DFT results

When pavonite (AgBi3S5) is calculated with HSE06, the calculated least direct gap is 1.17 eV. In the lab, it shows a band gap of 0.6 eV (polycrystal, 295 K, diffuse reflectance absorption edge).
We ran HSE06 on monoclinic Ra4SrUO8 in C2 and found that its calculated least direct gap is 3.51 eV.